Relaxed structures from a DFT study of Mo on Ba's site in BaTiO3 (R3m)

They can include metastable forms and reference structures, such as a clean host or a free molecule. Learned potentials proposed many of the starting structures, and made any amorphous part.

A periodic cell (11 Ba, 1 Mo, 36 O and 12 Ti atoms, charge +4), relaxed in DD-RSH-CAM with forces of up to 0.17 eV/Å left:
60
Lattice="-5.6797 6.5584 -4.6628 2.8399 8.198 4.6628 5.6797 6.5584 -4.6628" pbc="T T T"
Ba 0.115 9.908 -6.981
O -1.441 12.324 -6.896
O 1.431 12.387 -6.867
O 0.036 14.843 -6.867
O 1.486 17.235 -6.903
O -2.904 9.763 -6.829
Ti 0.054 13.196 -6.079
O -3.073 6.649 -4.676
Ba 2.835 11.532 -4.655
Ba 0.099 6.616 -4.642
O 2.789 6.558 -4.613
O -1.529 8.968 -4.593
O 1.357 9.066 -4.578
O -0.003 11.432 -4.597
Ba -2.761 11.526 -4.646
O 1.534 14.033 -4.573
O 4.266 13.967 -4.561
Ba 0.026 16.421 -4.617
O 2.924 16.464 -4.601
O 4.222 9.161 -4.55
O 5.47 6.845 -4.389
Ti 2.941 14.722 -3.583
Ti 3.054 5.058 -3.549
Ti 0.163 9.933 -3.543
Ti -2.648 4.871 -3.353
Ti 5.375 9.956 -3.379
Ba 0.193 13.034 -2.525
O -2.822 3.397 -2.358
Ba 2.835 8.241 -2.356
Ba 0.059 3.295 -2.256
O -1.408 5.767 -2.308
Ba -2.788 8.185 -2.301
O 1.37 10.654 -2.321
O 2.877 13.128 -2.251
Ba 5.744 13.154 -2.31
O 1.498 15.613 -2.286
O 1.386 5.799 -2.219
O 0.007 8.144 -2.213
O 4.226 10.719 -2.244
O -1.482 10.755 -2.216
O 4.358 15.645 -2.238
O -2.774 13.314 -2.048
O -1.459 15.532 -2.035
Ti 0.32 16.429 -1.274
Ti 0.115 6.631 -1.248
Ti -2.858 11.287 -1.198
Ti 5.783 16.265 -1.196
Ti 2.906 11.668 -1.066
Mo -1.956 14.295 -0.668
Ba 0.041 9.878 -0.005
O 4.19 12.305 0.022
O 1.402 12.382 0.043
O -1.457 12.623 0.036
O 0.116 4.757 0.137
O 1.451 7.401 0.089
O 4.203 7.467 0.14
O 2.853 9.857 0.095
O 7.006 12.303 0.132
Ti 2.82 8.271 0.979
O 1.375 9.129 2.378

A periodic cell (11 Ba, 1 Mo, 36 O and 12 Ti atoms, charge +3, net moment 1 μB), relaxed in DD-RSH-CAM with forces of up to 0.24 eV/Å left:
60
Lattice="-5.6797 6.5584 -4.6628 2.8399 8.198 4.6628 5.6797 6.5584 -4.6628" pbc="T T T"
Ba 0.105 9.921 -6.997
O 1.411 12.399 -6.858
O 0.031 14.87 -6.85
O -2.916 9.767 -6.817
Ti 0.034 13.215 -6.068
O -3.009 6.638 -4.669
Ba 2.827 11.547 -4.663
Ba 0.075 6.622 -4.636
O 2.762 6.572 -4.602
O -1.539 8.975 -4.597
O 1.343 9.069 -4.578
O -0.006 11.441 -4.59
Ba -2.771 11.525 -4.645
O 1.531 14.04 -4.569
O 4.268 13.965 -4.554
Ba 0.035 16.443 -4.615
O 2.931 16.461 -4.599
O 4.195 9.189 -4.535
O 5.437 6.908 -4.357
Ti 2.939 14.765 -3.601
Ti 3.033 5.071 -3.539
Ti 0.146 9.943 -3.544
Ti -2.684 4.866 -3.393
Ti 5.364 9.962 -3.371
Ba 0.172 13.056 -2.497
O -2.834 3.403 -2.353
Ba 0.046 3.279 -2.267
O -1.416 5.766 -2.301
Ba -2.789 8.188 -2.31
Ba 2.819 8.251 -2.337
O 1.368 10.654 -2.321
Ba 5.767 13.162 -2.3
O 1.505 15.622 -2.295
O 1.377 5.795 -2.215
O 4.223 5.776 -2.219
O 0.006 8.14 -2.205
O -4.174 10.696 -2.233
O -1.46 10.722 -2.238
O 4.229 10.73 -2.236
O 2.869 13.122 -2.234
O 4.345 15.649 -2.237
O -2.765 13.247 -2.092
O -1.434 15.528 -2.099
Ti 0.301 16.406 -1.279
Ti 0.095 6.62 -1.247
Ti -2.803 11.344 -1.227
Ti 5.762 16.279 -1.189
Ti 2.904 11.679 -1.063
Mo -1.99 14.336 -0.615
Ba 0.055 9.868 0.006
O 4.187 12.311 0.035
O -1.429 12.547 0.037
O 0.115 4.76 0.138
O 1.464 7.394 0.1
O 4.228 7.449 0.109
O 2.862 9.834 0.109
O 1.413 12.363 0.051
O 6.986 12.318 0.154
Ti 2.871 8.238 1.01
O 1.355 9.136 2.397

A periodic cell (11 Ba, 1 Mo, 36 O and 12 Ti atoms, charge +2, net moment 2 μB), relaxed in DD-RSH-CAM with forces of up to 0.14 eV/Å left:
60
Lattice="-5.6797 6.5584 -4.6628 2.8399 8.198 4.6628 5.6797 6.5584 -4.6628" pbc="T T T"
Mo 0.349 12.245 -8.68
O -1.15 12.365 -7.238
O 1.307 12.145 -6.978
O 1.435 17.256 -6.94
Ti -0.007 13.011 -5.625
O 4.25 9 -4.708
Ba 2.872 11.406 -4.693
O -0.101 11.47 -4.658
O 1.366 13.835 -4.706
O 4.226 13.919 -4.675
Ba -0.002 16.316 -4.694
O 2.746 16.368 -4.652
O -1.516 8.9 -4.619
O 1.325 9.034 -4.597
Ba -2.833 11.422 -4.612
O 1.665 19.139 -4.624
O -3.513 6.394 -4.537
Ti 5.731 9.599 -3.579
Ti 0.068 9.661 -3.473
Ti 3.002 14.597 -3.49
O -1.475 5.72 -2.438
O 1.545 5.738 -2.36
Ba -2.864 8.075 -2.361
O -0.01 8.206 -2.365
O 5.732 8.236 -2.442
O 4.195 10.66 -2.353
O 2.843 13.113 -2.379
O 4.218 15.489 -2.404
Ba 2.912 8.123 -2.337
O 1.406 10.644 -2.349
Ba 5.752 13.03 -2.336
O 0.077 17.989 -2.309
O -1.48 10.649 -2.22
Ba -0.009 13.088 -2.245
O 1.266 15.507 -2.164
Ba 2.866 17.826 -2.23
Ti 2.844 11.288 -1.309
Ti -2.845 11.233 -1.168
Ti 5.922 16.275 -1.178
Ti 0.033 16.469 -1.242
Ti 0.137 6.496 -1.1
O -0.01 4.988 -0.119
O 1.365 7.344 -0.068
O 4.25 7.351 -0.065
O 2.825 9.945 -0.086
O 1.384 2.572 -0.02
Ba 0.035 9.774 -0.007
O 4.483 12.333 0.029
O 1.348 12.356 0
Ba 2.891 14.701 -0.041
O 5.645 14.799 -0.049
O -1.548 12.246 0.13
Ti 5.693 13.175 1.069
Ti 0.166 12.963 1.239
Ti 2.944 8.131 1.321
O 4.227 9.049 2.202
O 2.896 6.632 2.264
O 1.404 8.999 2.3
O 0.043 11.414 2.326
Ba 2.928 11.465 2.279

A periodic cell (11 Ba, 1 Mo, 36 O and 12 Ti atoms, charge +1, net moment 3 μB), relaxed in DD-RSH-CAM with forces of up to 0.12 eV/Å left:
60
Lattice="-5.6797 6.5584 -4.6628 2.8399 8.198 4.6628 5.6797 6.5584 -4.6628" pbc="T T T"
O 1.467 12.215 -6.996
O -2.867 9.726 -6.915
O -1.387 12.139 -6.861
Ti 2.688 8.327 -5.878
Ti -0.167 13.075 -5.939
Mo 5.227 7.368 -4.656
O 1.455 8.954 -4.677
Ba 2.774 11.499 -4.664
O -1.356 13.883 -4.745
O 1.477 13.961 -4.653
O 1.491 18.735 -4.692
O -1.423 9.014 -4.581
O 4.256 9.067 -4.636
O 0.026 11.398 -4.61
O 2.887 16.303 -4.595
O 3.212 6.558 -4.514
Ti 2.707 14.792 -3.586
Ti 2.774 5.004 -3.489
Ti -0.178 9.874 -3.542
Ti 5.641 10.05 -3.441
O 5.58 7.938 -2.564
Ba -0.034 3.361 -2.369
O 1.533 5.744 -2.359
Ba -2.942 8.193 -2.383
O -4.265 10.542 -2.37
Ba -0.032 13.1 -2.375
O -1.256 15.484 -2.405
O -1.36 5.763 -2.259
O 0.02 8.141 -2.264
Ba 2.763 8.249 -2.295
O -1.352 10.59 -2.339
O 4.343 10.629 -2.314
O 1.512 10.665 -2.261
O -2.796 12.983 -2.307
O 2.873 13.058 -2.297
Ba 5.704 13.201 -2.27
O 1.484 15.528 -2.325
Ba 2.767 18.005 -2.339
O 5.697 17.972 -2.313
O 4.402 15.542 -2.248
Ti -0.151 16.353 -1.281
Ti -0.172 6.641 -1.203
Ti 2.701 11.576 -1.217
Ti -2.871 11.639 -1.119
O 1.237 2.161 -0.118
O 0.049 4.889 0.05
Ba 2.792 4.951 0.008
O -1.375 7.338 0.002
Ba -0.034 9.848 -0.023
Ba 5.657 9.874 -0.01
O -1.389 12.244 0.011
O 1.489 12.262 -0.022
O 0.037 14.659 0.041
Ba 2.769 14.769 -0.011
O 2.887 9.795 0.126
O 4.385 12.41 0.055
O 1.49 7.46 0.162
Ti -0.208 13.204 1.092
Ti 2.802 8.277 1.156
O 1.717 8.989 2.61

A periodic cell (11 Ba, 1 Mo, 36 O and 12 Ti atoms, charge -2), relaxed in DD-RSH-CAM with forces of up to 0.17 eV/Å left:
60
Lattice="-5.6797 6.5584 -4.6628 2.8399 8.198 4.6628 5.6797 6.5584 -4.6628" pbc="T T T"
Mo 0.596 12.682 -8.209
O -1.292 12.249 -7.157
O 0.107 14.663 -7.146
O 2.728 9.896 -6.963
O 1.871 12.666 -6.647
Ti 0.091 13.023 -5.868
Ba -2.817 11.453 -4.72
O 0.046 11.455 -4.673
O 1.405 9.023 -4.578
O 4.285 9.106 -4.648
Ba 2.899 11.449 -4.61
O 4.182 13.97 -4.606
O -3.117 6.658 -4.546
O -1.341 9.11 -4.496
O 1.374 14.016 -4.48
O 2.796 16.326 -4.494
Ti 5.668 9.714 -3.636
Ti 0.09 9.757 -3.577
Ti 2.83 14.715 -3.616
Ti -2.987 4.939 -3.388
Ba 2.907 8.151 -2.391
Ba 5.649 13.061 -2.389
O 2.805 3.293 -2.331
O -1.25 5.772 -2.336
O 1.463 5.822 -2.253
O 0.041 8.248 -2.27
Ba -2.754 8.374 -2.34
O 4.281 10.616 -2.29
O -4.19 10.71 -2.281
O 1.465 10.675 -2.307
Ba -0.031 13.127 -2.325
O 2.855 13.073 -2.271
Ba 2.756 17.912 -2.316
O 4.264 15.578 -2.238
O -1.451 10.819 -2.138
O 1.27 15.588 -2.1
Ti 0.051 6.483 -1.281
Ti -2.877 11.655 -1.302
Ti -0.214 16.301 -1.253
Ti 2.747 11.487 -1.218
Ti 5.697 16.226 -1.239
Ba 5.674 9.832 -0.07
O 1.395 12.271 -0.071
O 1.423 2.633 -0.028
O 0.009 4.977 -0.009
O 4.171 7.414 -0.011
O 2.818 9.831 0.023
Ba -0.047 9.864 -0.008
O 6.947 12.245 -0.035
Ba 2.791 14.721 -0.026
O 5.626 14.769 -0.014
O 1.425 7.446 0.059
O 4.25 12.346 0.074
O -1.682 12.489 0.112
Ti 2.82 8.182 1.007
Ti 5.72 13.04 1.033
O 2.799 6.584 2.287
O 1.307 9.095 2.316
O 4.235 9.064 2.292
Ba 2.78 11.461 2.271

A periodic cell (11 Ba, 1 Mo, 36 O and 12 Ti atoms, charge -2), relaxed in DD-RSH-CAM with forces of up to 0.12 eV/Å left:
60
Lattice="-5.6797 6.5584 -4.6628 2.8399 8.198 4.6628 5.6797 6.5584 -4.6628" pbc="T T T"
Mo 0.572 12.776 -8.489
O -1.218 12.247 -7.25
O 0.129 14.629 -7.2
O 1.502 12.267 -6.808
Ti 0.002 13.057 -5.692
Ba 2.872 11.435 -4.658
O 2.772 6.558 -4.636
O -3.154 6.732 -4.621
O 4.289 9.072 -4.636
O -0.044 11.517 -4.557
O 4.188 13.995 -4.593
O -1.395 9.106 -4.499
O 1.345 9.078 -4.548
O 1.421 14.013 -4.501
O 2.81 16.352 -4.498
Ti 5.661 9.719 -3.598
Ti 2.859 14.769 -3.584
Ti -2.862 4.936 -3.471
Ti 0.016 9.758 -3.516
Ba 2.89 8.172 -2.403
Ba 5.648 13.073 -2.376
O 2.863 3.35 -2.339
O -1.3 5.817 -2.286
Ba -2.793 8.281 -2.311
O 0.007 8.279 -2.261
O 4.299 10.59 -2.308
O -4.207 10.653 -2.303
O 1.47 10.694 -2.27
O 2.859 13.058 -2.272
Ba -0.041 13.159 -2.279
Ba 2.815 17.952 -2.283
O 1.432 5.836 -2.23
O 4.272 15.548 -2.245
O 5.687 17.894 -2.232
O -1.448 10.758 -2.143
O 1.325 15.606 -2.122
Ti -2.871 11.623 -1.3
Ti 5.771 16.287 -1.282
Ti 0.042 6.483 -1.234
Ti 2.767 11.521 -1.223
Ti -0.156 16.354 -1.248
O 1.398 2.64 -0.052
O 6.964 12.238 -0.079
Ba 2.827 4.899 -0.026
O -0.007 4.996 0.004
O 4.157 7.45 0.022
Ba -0.032 9.865 -0.009
Ba 5.667 9.857 -0.042
O 1.441 12.297 -0.05
Ba 2.876 14.753 -0.015
O 1.41 7.456 0.059
O 2.805 9.822 0.057
O 4.269 12.327 0.056
O -1.707 12.496 0.066
Ti 2.789 8.223 1.033
Ti 5.786 13.076 1.01
O 2.805 6.535 2.283
O 1.382 9.008 2.345
O 4.271 9.11 2.3
Ba 2.84 11.489 2.281

A periodic cell (11 Ba, 1 Mo, 36 O and 12 Ti atoms, charge -2, net moment 2 μB), relaxed in DD-RSH-CAM with forces of up to 0.10 eV/Å left:
60
Lattice="-5.6797 6.5584 -4.6628 2.8399 8.198 4.6628 5.6797 6.5584 -4.6628" pbc="T T T"
O 2.89 9.798 -6.917
O -2.861 9.88 -6.861
O -1.432 12.274 -6.885
O 1.37 12.269 -6.853
O -0.023 14.691 -6.803
Ti -0.05 13.057 -5.968
Ti -2.771 8.273 -5.862
Ti 2.94 8.219 -5.806
Ba 2.833 11.489 -4.677
O 1.349 9.009 -4.581
O 4.07 9.055 -4.564
O -0.032 11.411 -4.558
O -1.478 13.855 -4.588
O 4.206 13.971 -4.599
Ba 0.014 16.38 -4.637
O 2.829 16.392 -4.589
O 2.812 6.516 -4.55
O -1.416 9.028 -4.501
O 1.473 13.958 -4.529
Ti 0.01 9.762 -3.556
Ti 5.623 9.771 -3.494
Ti 2.807 14.713 -3.509
Ba -0.005 3.374 -2.357
O -1.483 5.809 -2.354
Ba 0.052 13.07 -2.361
O -1.362 15.598 -2.38
Ba -2.863 8.145 -2.302
Ba 2.825 8.159 -2.329
O -0.021 8.271 -2.277
O 1.482 10.71 -2.271
O 2.885 13.11 -2.25
Ba 5.704 13.142 -2.31
O 1.547 15.551 -2.264
Ba 2.876 18.004 -2.312
O 1.342 5.811 -2.233
O -4.167 10.743 -2.249
O 4.263 10.699 -2.223
O -1.463 10.751 -2.193
O 4.438 15.583 -2.243
O -2.737 13.254 -1.937
Ti 2.857 11.406 -1.23
Ti 0.024 6.525 -1.132
Ti -2.804 11.436 -1.149
Mo -2.329 15.035 -0.771
O 1.155 2.215 -0.021
Ba 2.828 4.918 0.013
O -0.059 4.962 -0.034
O 1.311 7.361 0.039
Ba -0.02 9.808 -0.004
O 2.787 9.934 -0.001
O -0.333 14.663 -0.021
Ba 2.885 14.719 0.007
O 4.292 12.328 0.115
O 7.023 12.255 0.13
O 1.332 12.38 0.067
O -1.394 12.181 0.188
Ti 2.882 8.182 1.077
Ti -0.043 13.069 1.105
Ti 5.742 13.118 1.065
O 1.623 9.037 2.649

A periodic cell (12 Ba, 36 O and 12 Ti atoms), relaxed in HSE06 with forces of up to 0.18 eV/Å left:
60
Lattice="-5.6797 6.5584 -4.6628 2.8399 8.198 4.6628 5.6797 6.5584 -4.6628" pbc="T T T"
O -2.835 9.81 -6.881
O 2.847 9.808 -6.884
O -1.377 12.332 -6.885
O 1.389 12.332 -6.886
O 1.462 17.256 -6.887
Ti 0.001 12.999 -5.87
Ba -2.836 11.457 -4.657
Ba 2.84 11.459 -4.66
O 2.848 6.533 -4.551
O -1.38 9.051 -4.557
O 1.385 9.061 -4.558
O 4.302 9.051 -4.555
O 0.001 11.526 -4.61
O 1.462 13.978 -4.554
O 4.227 13.976 -4.56
O -2.834 6.514 -4.547
O 2.844 16.37 -4.55
Ti 2.841 14.757 -3.617
Ti 0 9.718 -3.534
Ti 5.677 9.715 -3.535
Ba -2.84 8.178 -2.333
O 0.004 8.242 -2.279
Ba 2.846 8.18 -2.332
O 5.685 8.245 -2.279
Ba -0.001 13.109 -2.35
Ba 5.683 13.107 -2.344
Ba 2.844 18.023 -2.332
O -1.374 5.768 -2.223
O 1.388 5.775 -2.221
O -1.451 10.698 -2.229
O 1.461 10.697 -2.227
O 4.225 10.701 -2.228
O -2.833 13.09 -2.218
O 2.844 13.089 -2.216
O -1.379 15.601 -2.214
O 1.391 15.605 -2.212
O 4.3 15.599 -2.217
Ti -2.837 11.476 -1.281
Ti 2.837 11.478 -1.284
Ti 0.002 16.393 -1.284
Ti 5.682 16.383 -1.288
Ti 0.003 6.436 -1.201
Ba -0.001 9.829 -0.024
Ba 5.682 9.832 -0.023
Ba -2.833 14.734 0.001
Ba 2.847 14.737 0.004
O 1.387 2.495 0.105
O 0.004 4.96 0.061
O 1.458 7.416 0.107
O 4.228 7.421 0.101
O 2.844 9.809 0.114
O -1.377 12.319 0.118
O 1.393 12.315 0.11
O 4.301 12.322 0.121
O 7.07 12.325 0.115
Ti 2.839 8.199 1.049
Ti 0.008 13.1 1.043
Ti 5.682 13.112 1.05
Ba 2.843 11.457 2.333
O 1.389 9.04 2.443

A periodic cell (11 Ba, 1 Mo, 36 O and 12 Ti atoms, charge -2), relaxed in DD-RSH-CAM with forces of up to 0.14 eV/Å left:
60
Lattice="-5.6797 6.5584 -4.6628 2.8399 8.198 4.6628 5.6797 6.5584 -4.6628" pbc="T T T"
Mo 0.463 12.793 -8.415
O -1.248 12.245 -7.251
O 0.108 14.533 -7.147
O 1.505 12.276 -6.84
Ti 0.019 13.099 -5.674
O 4.152 9.019 -4.748
Ba 0.011 16.406 -4.669
O 1.336 9.071 -4.595
O -0.052 11.49 -4.573
Ba 2.865 11.465 -4.642
O 4.196 14.002 -4.62
O -3.191 6.661 -4.545
O -1.408 9.091 -4.487
O 1.415 14.011 -4.504
O 2.8 16.368 -4.506
Ti 2.912 14.794 -3.571
Ti 0.026 9.763 -3.543
Ti 5.697 9.809 -3.536
Ti -2.784 4.833 -3.412
O 2.846 3.368 -2.371
Ba 2.903 8.173 -2.397
Ba 5.667 13.108 -2.372
O -1.311 5.815 -2.345
O 1.451 5.842 -2.271
Ba -2.8 8.28 -2.287
O 0.016 8.274 -2.282
O 4.292 10.603 -2.31
O -4.177 10.687 -2.275
O 1.487 10.672 -2.292
O 2.87 13.046 -2.285
Ba -0.023 13.151 -2.29
O 4.208 15.54 -2.304
Ba 2.814 17.929 -2.277
O -1.442 10.779 -2.125
O 1.293 15.602 -2.086
Ti 0.058 6.491 -1.254
Ti -2.865 11.631 -1.285
Ti 2.783 11.522 -1.237
Ti -0.191 16.304 -1.171
Ti 5.846 16.275 -1.17
O 1.437 2.613 -0.069
O -0.012 5.059 -0.057
O 1.455 12.291 -0.079
O 6.959 12.256 -0.061
Ba 2.833 4.897 -0.025
O 4.179 7.445 0.046
O 1.43 7.451 0.037
Ba -0.007 9.843 -0.015
O 4.265 12.327 0.043
Ba 2.876 14.756 -0.032
O 5.62 14.786 -0.037
O 2.835 9.816 0.066
O -1.713 12.545 0.115
Ti 2.799 8.221 1.044
Ti 5.753 13.016 1.051
O 2.811 6.556 2.298
O 1.365 9.027 2.315
O 4.259 9.094 2.336
O -0.025 11.455 2.286
Ba 2.852 11.47 2.303

A periodic cell (11 Ba, 1 Mo, 36 O and 12 Ti atoms, charge -2), relaxed in r2SCAN with forces of up to 0.39 eV/Å left:
60
Lattice="-5.6797 6.5584 -4.6628 2.8399 8.198 4.6628 5.6797 6.5584 -4.6628" pbc="T T T"
Mo 0.599 12.724 -8.321
O -1.272 12.255 -7.176
O 0.122 14.632 -7.186
O 2.749 9.874 -7.004
O 1.751 12.558 -6.667
Ti 0.054 13.086 -5.78
O 4.226 9.051 -4.702
Ba -2.825 11.469 -4.683
O -0.011 11.483 -4.675
O 1.389 9.029 -4.616
O -1.413 9.07 -4.56
Ba 2.875 11.469 -4.585
O 4.2 13.969 -4.629
O 2.801 16.398 -4.582
O -3.078 6.65 -4.547
O 1.342 14.022 -4.537
Ti 0.039 9.772 -3.527
Ti 5.715 9.779 -3.515
Ti 2.866 14.792 -3.534
Ti -2.882 4.922 -3.394
O -1.314 5.76 -2.352
O 1.469 5.802 -2.287
O 0.012 8.248 -2.307
Ba 2.876 8.178 -2.346
Ba -2.763 8.307 -2.275
O 4.319 10.571 -2.34
O 1.43 10.67 -2.316
Ba -0.035 13.138 -2.325
O 2.836 13.074 -2.296
Ba 5.652 13.111 -2.35
O 4.214 15.555 -2.315
Ba 2.8 17.921 -2.27
O -1.437 10.759 -2.204
O 1.332 15.583 -2.176
Ti 0.052 6.492 -1.206
Ti 2.761 11.519 -1.155
Ti -2.865 11.595 -1.224
Ti -0.168 16.319 -1.162
Ti 5.796 16.305 -1.128
O 1.428 2.604 -0.061
O 6.971 12.236 -0.079
O -0.001 4.964 -0.017
O 1.394 7.418 0.012
O 4.215 7.401 -0.033
Ba -0.022 9.845 0.012
O 2.815 9.844 0.015
Ba 5.657 9.839 -0.007
O 1.357 12.304 -0.043
O 4.213 12.326 0.024
Ba 2.829 14.75 -0.005
O 5.636 14.784 -0.023
O -1.681 12.525 0.058
Ti 2.804 8.198 1.122
Ti 5.749 13.046 1.1
O 1.414 4.079 2.306
O 2.791 6.563 2.265
O 1.363 9.055 2.297
O 4.241 9.05 2.31
Ba 2.817 11.47 2.315
O 5.668 11.529 2.29
